Calculations on Y2ScGaN4 [#160] with r2SCAN+rVV10 yield a volume of 12.4 Å³ per atom.
Calculations on antimony arsenide [#12] with DFT (PBE) yield a volume of 26.9 Å³ per atom. In experiments on SbAs (R-3m), the volume is 25.35 Å³/atom (diffraction).
With r2SCAN meta-GGA, we obtain for AlGaAsSb [#6] a volume of 26.0 Å³ per atom.
Calculations on InAg3 [#139] with DFT (PBE) yield a volume of 19.0 Å³ per atom. In the lab, InAg3 (Pm-3m) shows a volume of 17.79 Å³/atom (diffraction).
Calculations on YPtSn [#216] with MACE-MPA-0 (machine-learned potential) yield a volume of 25.1 Å³ per atom.
Calculations on ScFeRh [#74] with DFT (PBE) yield a volume of 15.5 Å³ per atom.
Calculations on gray arsenic with DFT (PBE) yield a volume of 22.7 Å³ per atom. Experimentally, As (R-3m) has a volume of 21.53 Å³/atom (diffraction).
With DFT (PBEsol), we obtain for WC-type molybdenum monophosphide a volume of 14.2 Å³ per atom. In the lab, it shows a volume of 14.35 Å³/atom (diffraction).
Calculations on Ba4Ge2Se4TeS3 [#6] with DFT (PBEsol) yield a volume of 29.6 Å³ per atom.
Calculations on fluorite-type AuGa2 with PET-OMat-S (machine-learned potential) yield a volume of 19.8 Å³ per atom. Experimentally, it has a volume of 18.57 Å³/atom (diffraction).
With DFT (PBE), we obtain for alpha-cristobalite silicon(IV) oxide [#92] a volume of 15.3 Å³ per atom. As measured, it has a volume of 14.40 Å³/atom (338 K, diffraction).
Calculations on GaIn2NAs2 [#119] with SevenNet-l3i5 (machine-learned potential) yield a volume of 22.2 Å³ per atom.
With DFT (PBEsol), we obtain for InGa2AlO6 [#8] a volume of 11.2 Å³ per atom.
Calculations on Sc2InN3 [#71] with DFT (PBEsol) yield a volume of 11.7 Å³ per atom.
Calculations on LaNi2Pt3 [#65] with DFT (PBE) yield a volume of 17.3 Å³ per atom.
With vdW-DF-C09, we obtain for Co2PtNiAl4 [#38] (remark: doubtful: it relaxed to a cell whose proportions differ from the given one's by over 8%) a volume of 12.4 Å³ per atom.
With WC, we obtain for cubic BaTiO3 [Pm-3m] a volume of 12.6 Å³ per atom. In the lab, BaTiO3 (Pm-3m) shows a volume of 12.87 Å³/atom (diffraction).
Calculations on TaWO4 [#65] with DFT (PBE) yield a volume of 11.5 Å³ per atom.
With DFT (PBEsol), we obtain for Rb3Ge3BrCl2I6 [#8] a volume of 36.3 Å³ per atom.
With PBE+D3(BJ), we obtain for AlB5N5As [#1] (remark: doubtful: it relaxed to a cell whose proportions differ from the given one's by over 8%) a volume of 12.3 Å³ per atom.
Calculations on ordered In0.75Ga0.25Sb [#215] with r2SCAN meta-GGA yield a volume of 33.6 Å³ per atom.
Calculations on ordered Hf0.5Zr0.5O2 [#14] with DFT (PBEsol) yield a volume of 12.5 Å³ per atom.
With PET-OMat-S (machine-learned potential), we obtain for Zr3CN [#148] a volume of 15.0 Å³ per atom.
Calculations on lanthanum yttriate [#156] with CHGNet 0.3.0 (machine-learned potential) yield a volume of 15.3 Å³ per atom.
Calculations on Mg2Sc2AlGaO8 [#6] with MACE-MPA-0 (machine-learned potential) yield a volume of 11.3 Å³ per atom.
With DFT (PBE), we obtain for InGaAlP3 [#44] a volume of 22.6 Å³ per atom.
Calculations on titanium(III) nitride with SevenNet-0 (machine-learned potential) yield a volume of 9.6 Å³ per atom. In the lab, it shows a volume of 9.49 Å³/atom (diffraction).
With MACE-MPA-0+D3(BJ) (machine-learned potential), we obtain for ZnScAlO4 [Imma] a volume of 10.8 Å³ per atom.
With PET-MAD-S 1.6 (machine-learned potential), we obtain for InGaAl2Sb4 [#8] a volume of 30.7 Å³ per atom.
Calculations on ordered Sb2S1.5Te1.5 [#1] with PET-OMAD-S+D3(BJ) (machine-learned potential) yield a volume of 26.0 Å³ per atom.
Calculations on InTaS2Se2 [#14] with SevenNet-0 (machine-learned potential) yield a volume of 22.4 Å³ per atom.
With DFT-LDA, we obtain for BN [P-6m2] a volume of 8.5 Å³ per atom. Experimentally, BN (F-43m) has a volume of 5.91 Å³/atom (diffraction).